* hexagonal TiSiC2 in P63mc, +0.75% uniaxial strain along [11-20]: DFT (r2SCAN) lattice constant a 3.185 Å, lattice constant c 10.66 Å, density 3.529 g/cm³, mean distance to the nearest neighbour 1.930 Å, shortest distance from Ti to its first shell of neighbours 1.998 Å, longest distance from Ti to its first shell of neighbours 2.078 Å
* monoclinic SrCaN4 in C2, at 8 GPa: DFT (r2SCAN) lattice constant a 6.248 Å, lattice constant b 3.924 Å, lattice constant c 6.474 Å, density 3.966 g/cm³, mean distance to the nearest neighbour 1.600 Å, shortest distance from N to its first shell of neighbours 1.233 Å
* trigonal NiAgB2F8 in P-3m1: DFT (r2SCAN) lattice constant a 5.135 Å, lattice constant c 7.003 Å, density 3.532 g/cm³, mean distance to the nearest neighbour 1.571 Å
* rhombohedral ScSiSe3 in R-3, +4.5% biaxial strain in the (0001) plane: HSE06+D3 lattice constant a 6.764 Å, lattice constant c 20.05 Å, density 3.887 g/cm³, mean distance to the nearest neighbour 2.391 Å, shortest distance from Se to its first shell of neighbours 2.309 Å, longest distance from Se to its first shell of neighbours 2.309 Å
* monoclinic In2Si2O7 in C2/m, -4.5% biaxial strain in the (010) plane: hybrid DFT (HSE06) lattice constant a 6.339 Å, lattice constant b 9.097 Å, lattice constant c 4.505 Å, density 5.217 g/cm³, mean distance to the nearest neighbour 1.704 Å, shortest distance from Si to its first shell of neighbours 1.588 Å; vs lab value: In2Si2O7 (C2/m): a = 6.626, b = 8.604, c = 4.707 Å (single crystal, 300 K, single-crystal X-ray diffraction, on the paper's own axes); unstrained In2Si2O7 (C2/m): density = 5112 kg/m³, or 5.112 g/cm³
* orthorhombic Sr2Cu3O5 in Cmmm, -1% biaxial strain in the (010) plane: DFT (r2SCAN) lattice constant a 3.876 Å, lattice constant b 19.48 Å, lattice constant c 3.438 Å, density 5.704 g/cm³, mean distance to the nearest neighbour 2.042 Å, shortest distance from Sr to its first shell of neighbours 2.591 Å; vs lab value: Sr2Cu3O5 (Cmmm): a = 3.929 Å (290 K, powder X-ray diffraction, on the paper's own axes)
* triclinic Al3GaP4S12Se4 in P1, +1% biaxial strain in the (001) plane: DFT (r2SCAN) lattice constant a 8.107 Å, lattice constant b 8.937 Å, lattice constant c 9.901 Å, density 2.808 g/cm³, mean distance to the nearest neighbour 2.117 Å, shortest distance from Al to its first shell of neighbours 2.274 Å
* Cs2MnF2I4 in I4/mmm: DFT (r2SCAN) (remark: doubtful) lattice constant a 7.947 Å, lattice constant c 11.13 Å
* monoclinic V4AgAuS8 in Cm, at 4.5 GPa: DFT (r2SCAN) lattice constant a 6.279 Å, lattice constant b 14.81 Å, lattice constant c 6.265 Å, density 5.036 g/cm³, mean distance to the nearest neighbour 2.295 Å, shortest distance from Ag to its first shell of neighbours 2.289 Å
* Rh2AlIn in P-3m1: DFT (r2SCAN) lattice constant a 4.380 Å, lattice constant c 10.80 Å, density 9.655 g/cm³, mean distance to the nearest neighbour 2.572 Å
* Cu2HfSSe2 in C2/m, +2.4% uniaxial strain along [010]: hybrid DFT (HSE06) lattice constant a 18.72 Å, lattice constant b 3.911 Å, lattice constant c 6.773 Å, density 6.666 g/cm³, mean distance to the nearest neighbour 2.409 Å, shortest distance from Se to its first shell of neighbours 2.410 Å
* tetragonal Y4Rh2Co2BC in I4/mmm, -1.5% uniaxial strain along [001]: DFT-PBEsol lattice constant a 6.948 Å, lattice constant c 7.087 Å, density 6.816 g/cm³, mean distance to the nearest neighbour 2.280 Å, shortest distance from Co to its first shell of neighbours 1.747 Å, longest distance from Co to its first shell of neighbours 1.797 Å
* monoclinic Cd2HfZrN4 in P2/m: DFT (r2SCAN) lattice constant a 5.720 Å, lattice constant b 3.302 Å, lattice constant c 5.738 Å, density 8.944 g/cm³, mean distance to the nearest neighbour 2.279 Å
* tetragonal Sc5Sb4Te in I4/m: DFT (r2SCAN) lattice constant a 9.299 Å, lattice constant c 5.883 Å, density 5.480 g/cm³, mean distance to the nearest neighbour 2.909 Å
* tetragonal GeTiO3 in P4mm, at 4 GPa: hybrid DFT (HSE06) lattice constant a 3.712 Å, lattice constant c 4.359 Å, density 4.659 g/cm³, mean distance to the nearest neighbour 1.891 Å, shortest distance from Ti to its first shell of neighbours 1.687 Å, longest distance from Ti to its first shell of neighbours 1.687 Å
* LiCrO2 in C2/m, -1.5% biaxial strain in the (001) plane: DFT-PBEsol lattice constant a 4.780 Å, lattice constant b 2.861 Å, lattice constant c 5.113 Å, density 4.554 g/cm³, mean distance to the nearest neighbour 1.991 Å, shortest distance from O to its first shell of neighbours 1.973 Å
* monoclinic TiNb4N5 in C2/m, at 6 GPa: DFT (r2SCAN) lattice constant a 10.29 Å, lattice constant b 3.029 Å, lattice constant c 7.608 Å, density 7.868 g/cm³, mean distance to the nearest neighbour 2.139 Å, shortest distance from Ti to its first shell of neighbours 2.078 Å
* Sc3RhCo2 in I4/mmm, at 3 GPa: DFT (r2SCAN) lattice constant a 4.451 Å, lattice constant c 18.89 Å, density 6.312 g/cm³, mean distance to the nearest neighbour 2.719 Å, shortest distance from Co to its first shell of neighbours 2.708 Å, longest distance from Co to its first shell of neighbours 2.737 Å
* orthorhombic In7N2PAs4 in Imm2, at 4.5 GPa: DFT (r2SCAN) lattice constant a 4.030 Å, lattice constant b 4.032 Å, lattice constant c 38.84 Å, density 6.117 g/cm³, mean distance to the nearest neighbour 2.411 Å, shortest distance from As to its first shell of neighbours 2.550 Å
* orthorhombic LaCoIr in Imma, at 5 GPa: DFT (r2SCAN) lattice constant a 5.160 Å, lattice constant b 5.421 Å, lattice constant c 7.252 Å, density 12.77 g/cm³, mean distance to the nearest neighbour 2.721 Å, shortest distance from Ir to its first shell of neighbours 2.605 Å
* Ni5Mn2Sb in I4/mmm: DFT (r2SCAN) lattice constant a 3.686 Å, lattice constant c 14.39 Å, density 8.919 g/cm³, mean distance to the nearest neighbour 2.544 Å
* monoclinic K4Pt2Te3Se in Cm, +0.8% biaxial strain in the (100) plane: DFT (r2SCAN) lattice constant a 8.753 Å, lattice constant b 10.27 Å, lattice constant c 7.922 Å, density 5.287 g/cm³, mean distance to the nearest neighbour 2.933 Å, shortest distance from Pt to its first shell of neighbours 2.530 Å
* trigonal NbW3S7Se in P3m1: r2SCAN+D3(BJ) lattice constant a 3.224 Å, lattice constant c 24.72 Å, density 7.074 g/cm³, mean distance to the nearest neighbour 2.431 Å
* trigonal In2AlP2Sb in P-3m1: DFT (r2SCAN) lattice constant a 3.818 Å, lattice constant c 10.21 Å, density 5.674 g/cm³, mean distance to the nearest neighbour 2.715 Å
* C7H3ClN2O2 in P-1, +1.5% biaxial strain in the (001) plane: HSE06+D3 lattice constant a 7.297 Å, lattice constant b 7.843 Å, lattice constant c 7.714 Å, density 1.561 g/cm³, mean distance to the nearest neighbour 1.222 Å, shortest distance from H to its first shell of neighbours 1.081 Å; vs lab value: C7H3ClN2O2 (P-1): a = 7.226, b = 7.761, c = 7.797 Å (single crystal, 294 K, single-crystal X-ray diffraction, on the paper's own axes)
* tetragonal Pb3SnTi2O9 in P4/mmm, at 1.5 GPa: DFT (r2SCAN) lattice constant a 3.985 Å, lattice constant c 11.90 Å, density 8.613 g/cm³, mean distance to the nearest neighbour 2.128 Å
* orthorhombic Pb4Ge3Sn in Cmm2, +1% biaxial strain in the (100) plane: DFT (r2SCAN) lattice constant a 8.596 Å, lattice constant b 9.278 Å, lattice constant c 6.780 Å, density 7.158 g/cm³, mean distance to the nearest neighbour 2.677 Å, shortest distance from Sn to its first shell of neighbours 2.689 Å
* rhombohedral CoPdO3 in R3c: DFT (r2SCAN) lattice constant a 5.024 Å, lattice constant c 13.56 Å, density 7.171 g/cm³, mean distance to the nearest neighbour 1.923 Å
* CdGe2Br6 in C2/m: r2SCAN+rVV10 (remark: doubtful: two programs disagree under rev-vdW-DF2) lattice constant a 17.13 Å
* orthorhombic Ga3AlPBi3 in Pmm2: DFT (r2SCAN) lattice constant a 4.315 Å, lattice constant b 4.335 Å, lattice constant c 12.29 Å, density 6.460 g/cm³, mean distance to the nearest neighbour 2.624 Å
* monoclinic Ca2LaInS4 in P2/m, +1.2% biaxial strain in the (001) plane: DFT (r2SCAN) lattice constant a 7.217 Å, lattice constant b 4.209 Å, lattice constant c 7.208 Å, density 3.700 g/cm³, mean distance to the nearest neighbour 2.883 Å, shortest distance from In to its first shell of neighbours 3.040 Å
* monoclinic RbKCo4Te4 in C2/m, no spin: DFT-PBEsol lattice constant a 15.91 Å, lattice constant b 3.840 Å, lattice constant c 7.678 Å, density 6.350 g/cm³, mean distance to the nearest neighbour 2.682 Å